{"compound": "MnAu12Ag3", "space_group": "P4/mmm", "system": "In substituting for Ag (site 1 of 2), 1 in 6", "method": "PBEsol", "a-axis lattice constant [Å]": 4.107, "lattice parameter c [Å]": 16.02, "average of the 12 shortest interatomic distances from the doping site [Å]": 2.903, "change in average atomic volume [%]": 0.711}
{"compound": "orthorhombic La5Pd2Ga", "space_group": "Fmmm", "system": "neutral Ga vacancy, 32-atom cell, from the pure elements", "method": "r2SCAN+SOC", "formation energy E_f [eV]": 2.2}
{"compound": "tetragonal YTOS (Y2Ti2O5S2)", "space_group": "I4/mmm", "system": "(101) facet, 11.1 Å film", "method": "EV93", "CBM depth below vacuum [eV]": 3.2}
{"compound": "tetragonal Cu2InAlTe4", "space_group": "I-42m", "method": "PET-OMat-S (machine-learned potential)", "heat of formation [eV atom⁻¹]": -0.3}
{"compound": "tetragonal SrNi6P2", "space_group": "P4/mmm", "method": "PBEsol+DMFT", "largest persistent d-electron local moment in the paramagnet [μ_B]": 0.438, "largest instantaneous d-shell moment m_inst [μ_B]": 1.047}
{"compound": "monoclinic CsInBr2", "space_group": "C2/c", "method": "WC", "remark": "doubtful: it includes the strain energy of another functional's geometry", "heat of formation [eV atom⁻¹]": -1.3}
{"compound": "monoclinic TiMo3S2Te6", "space_group": "Pm", "system": "substitutional Bi impurity at the Mo site (next to 2 S and 4 Te), 1 in 6", "method": "SOGGA11", "remark": "doubtful: it includes the strain energy of another functional's geometry", "substitutional energy [eV]": 3.5}
{"compound": "hexagonal CeGa2(11-20)", "space_group": "P6/mmm", "system": "8.4 Å film", "method": "SevenNet-0 (machine-learned potential)", "specific surface energy [J/m²]": 1.0}
{"compound": "cubic ScCoPdZn", "space_group": "F-43m", "system": "neutral interstitial O, 32-atom cell, from the pure elements", "method": "SOGGA11", "remark": "doubtful: it includes the strain energy of another functional's geometry", "formation energy E_f [eV]": -1.0}
{"compound": "monoclinic Fe2Pd5(001)", "space_group": "C2/c", "system": "3.5 Å film", "method": "HSE06", "remark": "doubtful: it includes the strain energy of another functional's geometry", "specific surface energy [J/m²]": 1.6}
{"compound": "In2TaNbN4", "space_group": "P-6m2", "method": "LAK", "density of states N(E) averaged over approximately EF ± 0.4 eV [states/eV per atom]": 0.042}
{"compound": "rhombohedral AgIn12Bi6(0001)", "space_group": "R-3", "system": "9.2 Å film", "method": "HSE06", "density of states N(E) averaged over approximately EF ± 0.2 eV [states/eV per atom]": 0.369}
{"compound": "Lu2SiGeO7", "space_group": "Cm", "method": "r2SCAN", "volume per atom [Å³/atom]": 13}
{"compound": "tetragonal Fe3Co4Ni5", "space_group": "P-4m2", "system": "neutral Co on the Ni site (site 3 of 3), 48-atom cell", "method": "PBEsol", "average displacement of first-nearest-neighbor atoms away from the defect site [Å]": -0.002, "max. displacement of host atoms [Å]": 0.014}
{"compound": "ordered YAs0.5Sb0.5", "system": "(11-20) thin film, about 8 Å thick (on the ordered crystal's own axes)", "method": "PBEsol", "density of states N(E) averaged over approximately EF ± 0.2 eV [states/eV per atom]": 0.150}
{"compound": "hexagonal Pt2SnBi", "space_group": "P-6m2", "method": "PBEsol", "density of states N(E) averaged over approximately EF ± 0.4 eV [states/eV per atom]": 0.428}
{"compound": "trigonal Ti2CoNi2Si4", "space_group": "P3m1", "method": "PBEsol", "K0 [GPa]": 174}
{"compound": "orthorhombic MoMn2B4(100)", "space_group": "Immm", "system": "6.0 Å film", "method": "BEEF-vdW", "remark": "doubtful: it includes the strain energy of another functional's geometry", "specific surface energy [J/m²]": 3.1}
{"compound": "cubic SrRhAs", "space_group": "P2_13", "method": "PBEsol", "heat of formation [eV atom⁻¹]": -0.9}
{"compound": "monoclinic copper aluminum ditelluride (CuAlTe2)", "space_group": "Pm", "system": "two-dimensional structure, 3 layers", "method": "TASK", "computed direct band gap [eV]": 2.009, "observed": "bulk CuAlTe2 (I-42d): band gap = 2.06 eV"}
{"compound": "orthorhombic TiMo3Te8", "space_group": "Pmm2", "system": "substitutional Sb impurity at the Te site (site 3 of 4), 1 in 16", "method": "PET-MAD-S 1.6 (machine-learned potential)", "remark": "doubtful: it includes the strain energy of another functional's geometry", "substitutional energy [eV]": 1.2}
{"compound": "monoclinic Hg2ZnTe3(010)", "space_group": "Cc", "system": "6.8 Å film", "method": "N12", "remark": "doubtful: it includes the strain energy of another functional's geometry", "specific surface energy [J/m²]": 0.1}
{"compound": "cubic selenium (Se)", "space_group": "Pm-3m", "system": "(111) facet, 9.7 Å film", "method": "r2SCAN", "specific surface energy [J/m²]": 0.1, "observed": "Se (P3121): mean surface energy = 0.291 J/m² (sessile drop)"}
{"compound": "orthorhombic BaSrGe3(001)", "space_group": "Cmcm", "system": "8.4 Å film", "method": "rev-vdW-DF2", "work function Φ [eV]": 3.3}
{"compound": "monoclinic Cs2CdAsH(100)", "space_group": "P2_1/m", "system": "21.7 Å film", "method": "N12-SX", "computed electronic band gap [eV]": 1.3}
{"compound": "PtZn3", "space_group": "Pmmn", "method": "PBEsol", "remark": "without LO-TO splitting", "highest phonon wavenumber at q = 0 (without LO–TO splitting) [1/cm]": 220}
{"compound": "tetragonal HfZrSn", "space_group": "P4/nmm", "system": "substitutional Pb impurity at the Sn site, 1 in 8", "method": "r2SCAN-L", "density of states N(E) averaged over approximately EF ± 0.4 eV [states/eV per atom]": 0.804}
{"compound": "tetragonal NbMo(100)", "space_group": "P4/nmm", "system": "6.8 Å film", "method": "PBEsol", "density of states N(E) averaged over approximately EF ± 0.2 eV [states/eV per atom]": 1.127}
{"compound": "Y2V2O7", "space_group": "C2/m", "method": "TASK", "computed max. energy gap near EF [eV]": 2.739, "computed energy gap between occupied and unoccupied states [eV]": 0.574}
{"compound": "tetragonal Sc4Ti4SiGe3", "space_group": "I4mm", "method": "PET-OMAD-S (machine-learned potential)", "heat of formation [eV atom⁻¹]": -0.8}
{"compound": "Zr2NbRh", "space_group": "P4/mmm", "system": "Ir substituting for Rh, 1 in 8", "method": "PBEsol", "density of states N(E) averaged over approximately EF ± 0.4 eV [states/eV per atom]": 0.972}
{"compound": "orthorhombic PtNi3", "space_group": "Cmmm", "system": "neutral Ni vacancy (site 2 of 3), 32-atom cell", "method": "r2SCAN+rVV10", "density of states N(E) averaged over approximately EF ± 0.4 eV [states/eV per atom]": 1.100, "spin polarisation near the Fermi level [%]": -71.60, "net spin magnetisation per cell [μ_B]": 21.72, "largest local magnetic moment (spin contribution) [μ_B]": 0.907}